First-principles data

CuSbSe [Pmn21, no. 31]
functional: r²SCAN
bulk modulus K: 73 GPa

BTe [R-3m, no. 166]
functional: vdW-DF-cx
mass per unit volume: 5.65 g/cm³
E_compound − E_competing phases: 175 meV per atom

CsSbSe3 [P21, no. 4]
functional: r2SCAN+rVV10
magnetic moment: 0.00 μB per atom

CsThSnP3 [Cmcm, no. 63]
functional: DD-r2SCANH with spin-orbit coupling
computed band-gap energy: 1.40 eV

TiSi11N16 [Pm, no. 6], (100)-oriented surface
functional: r²SCAN
remark: may be polar
surface energy γ: 2.28 J m-2

magnesium sulfate [I41/a, no. 88]
functional: r²SCAN
bulk modulus K: 44 GPa
expt.: MgSO4 (Cmcm): bulk modulus 64.11 GPa (neutron powder diffraction to 6.4 GPa at room temperature)

Li2Ba2Mg2Al2GeSiN8 [P-4, no. 81], gap: HSE06, wavelength: 589, thickness: 500
functional: r2SCAN with independent particles and HSE06's gap, where absorption reaches 1 per μm
remark: by direct transitions alone, 0.34 eV above the indirect gap
absorption onset (α = 1 μm⁻¹): 3.84 eV

Ta3WNi2N [P4mm, no. 99]
functional: r²SCAN
remark: the magnetic order is undecided
magnetic moment: 0.00 μB per atom